{"compound": "ScIn2YN4", "space_group": "P3m1, trigonal", "method": "PBEsol0", "calculated minimum direct energy gap [eV]": 2.361}
{"compound": "Zr3Sc", "space_group": "Pm-3m, cubic", "system": "+2.25% [110]/[001] shear strain", "method": "DFT (PBE)", "calculated band gap [eV]": 0.00}
{"compound": "Ta3VO10", "space_group": "Pm, monoclinic", "system": "under 5 GPa", "method": "optB88-vdW+U", "remark": "doubtful", "effective mass of electrons [m_0]": 1.68}
{"compound": "ordered ZnS0.5Se0.5", "space_group": "P63mc, hexagonal", "system": "+1% (0001) biaxial strain", "method": "DFT (PBE)", "E_strained − E_unstrained [meV/atom]": 1.615, "mean in-plane stress (negative in compression) [GPa]": 1.269}
{"compound": "MnVS4", "space_group": "Cmmm, orthorhombic", "method": "DFT (PBE)", "remark": "doubtful", "calculated band gap [eV]": 0.00}
{"compound": "Ti2Mo2CN", "space_group": "I-4m2, tetragonal", "system": "under 6 GPa", "method": "DFT (PBEsol)", "volume per atom [Å3/atom]": 12.0}
{"compound": "Mg2GeZnO4", "space_group": "Amm2", "method": "DFT-LDA", "effective mass of electrons [m_0]": 0.83}
{"compound": "ordered Ga0.25Al0.75N", "space_group": "P-43m, cubic", "system": "-3% (001) biaxial strain, out-of-plane dimension fixed", "method": "SCAN", "calculated band gap [eV]": 3.97, "observed": "Ga0.25Al0.75N (alloy, wurtzite, P63mc): band gap = 5.25 eV (film, 300 K, deep-UV photoluminescence)"}
{"compound": "NiSi2", "space_group": "I4/mcm, tetragonal", "system": "+2.4% (001) biaxial strain, out-of-plane dimension fixed", "method": "DFT-LDA", "density of states within about 0.2 eV of the Fermi energy [states/eV per atom]": 0.357, "E_strained − E_unstrained [meV/atom]": 18.35, "mean in-plane stress (negative in compression) [GPa]": 9.591}
{"compound": "HfZrAs3Se", "space_group": "P4mm, tetragonal", "system": "+2% (110) biaxial strain", "method": "PET-OMat-S (machine-learned potential)", "volume per atom [Å3/atom]": 20.1}
{"compound": "NaLuSe2", "space_group": "R-3m", "method": "optB88-vdW", "remark": "without LO-TO splitting", "maximum zone-center phonon frequency (no LO-TO splitting) [cm-1]": 185}
{"compound": "Ru2AsS", "space_group": "Pmm2, orthorhombic", "system": "under 5 GPa", "method": "DFT-LDA", "volume per atom [Å3/atom]": 14.2}
{"compound": "CoPt2NiAl4", "space_group": "Pm", "method": "r2SCAN meta-GGA", "density of states within about 0.2 eV of the Fermi energy [states/eV per atom]": 0.285}
{"compound": "wurtzite CdTe", "space_group": "P63mc", "method": "DFT (PBE)", "remark": "without LO-TO splitting", "maximum zone-center phonon frequency (no LO-TO splitting) [cm-1]": 135, "observed": "CdTe (F-43m): highest zone-centre phonon = 141 cm⁻¹ (Raman scattering)"}
{"compound": "BaSrHf2O6", "space_group": "P4/mmm, tetragonal", "system": "+3% (001) biaxial strain, out-of-plane dimension fixed", "method": "r2SCAN meta-GGA", "calculated band gap [eV]": 4.01}
{"compound": "Ni6MnO8", "space_group": "R-3m, rhombohedral", "method": "DFT (PBEsol)", "remark": "doubtful: it includes the strain energy of another functional's geometry", "formation energy per atom [eV per atom]": -0.91}
{"compound": "θ-Al2O3", "system": "-4.5% (001) biaxial strain, out-of-plane dimension fixed", "method": "r2SCAN meta-GGA", "effective mass of electrons [m_0]": 0.43}
{"compound": "Al2S3", "space_group": "R-3c, rhombohedral", "system": "+3% (0001) biaxial strain, out-of-plane dimension fixed", "method": "SevenNet-l3i5 (machine-learned potential)", "remark": "without LO-TO splitting", "maximum zone-center phonon frequency (no LO-TO splitting) [cm-1]": 389}
{"compound": "Pb3GeO4", "space_group": "Cm", "method": "MACE-MPA-0 (machine-learned potential)", "remark": "doubtful: it includes the strain energy of another functional's geometry", "formation energy per atom [eV per atom]": -1.19}
{"compound": "GdNb6Sn5", "space_group": "R-3m, rhombohedral", "method": "PBE+U", "cell length a [Å]": 5.839, "c-axis length [Å]": 51.94}
{"compound": "Na2TiMoO6", "space_group": "R3, rhombohedral", "system": "+1.5% (0001) biaxial strain", "method": "DFT (PBEsol)", "calculated band gap [eV]": 2.03}
{"compound": "InBNP", "space_group": "P3m1, trigonal", "method": "DFT-LDA", "remark": "doubtful: it includes the strain energy of another functional's geometry", "formation energy per atom [eV per atom]": 0.14}
{"compound": "NaLiBi2O6", "space_group": "R3, rhombohedral", "method": "MACE-MPA-0 (machine-learned potential)", "isotropic shear modulus μ (Hill approximation) [GPa]": 49.55, "VRH-averaged elastic modulus E [GPa]": 125.0, "second-order elastic constant C11 [GPa]": 149.1, "second-order elastic constant C12 [GPa]": 53.05, "second-order elastic constant C13 [GPa]": 58.69, "second-order elastic constant C33 [GPa]": 146.2}
{"compound": "cubic perovskite BaTiO3", "method": "MACE-MPA-0 (machine-learned potential)", "compression modulus [GPa]": 172, "observed": "bulk modulus = 200 GPa (cubic perovskite)"}